First-principles data

Task: estimate the GGA-PBEsol result for Co2GaGe in Fm-3m.
Answer: mean atomic volume 12 Å^3/atom

Q: What does r²SCAN give for CuAu-ordered copper indium diselenide?
A: The length of lattice vector a is 4.126 angstrom, the cell parameter along the c axis is 5.777 angstrom, the mass per unit volume is 5.678 g/cc, the mean nearest-neighbour distance is 2.474 angstrom, the d_min(Se–first shell) is 2.425 angstrom and the maximum first-shell bond length around selenium is 2.619 angstrom.
Experiment gives CuInSe2 (chalcopyrite, I-42d) a density of 5.77 g/cm³.

Q: What does PBEsol+SOC give for rhombohedral lanthanum orthoferrite in R-3c?
A: The magnetic moment is 0.7 μB/atom.
Measurements on LaFeO3 (orthorhombic perovskite, Pnma) find a saturation moment per atom of 0.0088 μB (single crystal, in a saturating field, weak ferromagnetic moment of canted antiferromagnet, bulk).

Q: What does GGA-PBEsol give for NbTiN2 in Pmc2_1?
A: The frequency of the lowest Γ-point optical mode (negative values denote imaginary frequencies) is 201.7 cm⁻¹, the total EPC strength λ is 0.430 and the electron mean free path at 300 K is 3.745 nm.

Q: What does DD-r²SCANH+SOC give for Cd4HgS4Te in Imm2 (+1% biaxial strain parallel to (001))?
A: The computed electronic band gap is 1.3 eV.

Task: estimate the r²SCAN result for CaRh3Sn2 in P6mm.
Answer: E_f -0.6 eV per atom

Task: estimate the MACE-MPA-0 (machine-learned potential) result for ScInCO in P63mc.
Answer: mean atomic volume 14 Å^3/atom

Q: What does MACE-MPA-0 (machine-learned potential) give for Ga2Al5As4Sb3 in R3m?
A: The frequency of the lowest Γ-point optical mode (negative values denote imaginary frequencies) is 29.23 cm⁻¹.

Q: What does MACE-MPA-0 (machine-learned potential) give for ZnInGaTe3S in P1?
A: The arithmetic mean of the Voigt and Reuss shear moduli is 16.98 GPa, the Hill-averaged Young's modulus is 43.22 GPa, the ω_max(Γ) of the simulation cell is 290.7 cm⁻¹, the mixing energy relative to ZnInGaTe4 and ZnInGaS4 in the I-4 structure is 21.51 meV per atom, the ν_VRH is 0.273 and the polycrystalline longitudinal sound velocity is 3.264 km s⁻¹.

Q: What does HSE06 give for MgZnSe2 in P3m1 (-1% axial strain in the [0001] direction)?
A: The computed E_g^dir is 2.776 eV.

Task: estimate the HSE12 result for TaRhPdAg in Pmmm.
Answer: N(E) within ~0.2 eV of E_F 0.731 states/eV per atom and average electron speed at the Fermi level 3.777 10⁵ m/s

Q: What does GGA-PBEsol give for TiGeO4 in I-4m2?
A: The frequency of the lowest Γ-point optical mode (negative values denote imaginary frequencies) is 187.2 cm⁻¹, the orientationally averaged electronic relative permittivity ε_r,∞ is 5.337, the long-wavelength index of refraction (isotropic average) is 2.310 and the birefringence Δn (n_e − n_o) is 0.017.

Task: estimate the rMS-RPBEl result for Cs4Au2SbP in Amm2.
Answer: mean atomic volume 43 Å^3/atom

Q: What does r²SCAN give for Fe2Si in P-3m1 (+1.5% shear strain between [0001] and [11-20]) (remark: doubtful)?
A: The N(E) within ~0.2 eV of E_F is 0.349 states/eV per atom, the spin polarization near the Fermi level is 61.08 %, the highest spin magnetic moment among all atomic sites is 2.801 μ_B, the strain energy per atom is 1.044 meV per atom and the shear stress component is 2.090 GPa.

Task: estimate the r²SCAN result for pyrite-type silicon dioxide (pressurized to 1.5 GPa).
Answer: computed electronic band gap 5.4 eV
In the lab, SiO2 (phase not stated) at ambient pressure shows a band gap of 9.0 eV (300 K).

Task: estimate the r²SCAN result for titanium diselenide in Fd-3m.
Answer: mean atomic volume 23 Å^3/atom
Experiment gives TiSe2 (P-3m1) a volume of 21.60 Å³/atom (diffraction).

Q: What does r²SCAN give for Cs2TiTeO6 in Fm-3m?
A: The E_f is -1.8 eV per atom.

Task: estimate the optB88-vdW result for Al2SSe2 in Cc (remark: doubtful: it includes the strain energy of another functional's geometry).
Answer: E_f -1.0 eV per atom

Q: What does MS-B86bl give for CrMoNi8 in P4/m?
A: The mean atomic volume is 11 Å^3/atom.

Q: What does r²SCAN give for CdZnTe2 in I-42d?
A: The ε_s is 11.

Task: estimate the r²SCAN result for RbBa2O6At in R-3.
Answer: E_f -1.8 eV per atom

Q: What does r²SCAN give for MgScTi in P3m1?
A: The ab-plane ρ × λ is 17.80 10⁻¹⁶ Ω m² and the ρ_0λ along c is 59.41 10⁻¹⁶ Ω m².

Q: What does GGA-PBEsol give for VMoP2 in Pmm2 (1:1 superlattice)?
A: The total EPC strength λ is 0.250 and the electron mean free path at 300 K is 7.896 nm.

Task: estimate the MS-PBEl result for NbPt in P4/nmm.
Answer: E_f -0.4 eV per atom

Q: What does MACE-MPA-0 (machine-learned potential) give for tin carbide in P3m1 (+1.6% biaxial strain parallel to (0001))?
A: The mean atomic volume is 17 Å^3/atom.

Q: What does PET-MAD-S 1.6 (machine-learned potential) give for Be4CdZn3S8 in P3m1?
A: The E_f is -1.0 eV per atom.

Task: estimate the r²SCAN result for Mg3TaPd4 in P4/mmm (constrained to the Mg3HfPd4 lattice).
Answer: mean nearest-neighbour distance 2.772 angstrom and ⟨d_NN⟩ (Ta site, 14-fold coordination) 2.984 angstrom

Q: What does PET-OMAD-S (machine-learned potential) give for Tl3InP2Bi2 in C2?
A: The E_f is 0.2 eV per atom.

Q: What does HISS give for CaZnSe2 in R-3m?
A: The C44 is 19.87 GPa.

Task: estimate the r²SCAN+D3(BJ)-ATM result for Al2SeSBr2 in P-1 (remark: doubtful).
Answer: hole effective mass (harmonic mean over directions) 1.171 m₀

Q: What does r²SCAN give for Ir4PdAuZn6 in I4/mmm?
A: The N(E) within ~0.4 eV of E_F is 0.429 states/eV per atom.

Task: estimate the PET-OMAD-S (machine-learned potential) result for ScTi2Nb3Mo3Ga3 in Cmm2.
Answer: E_f -0.3 eV per atom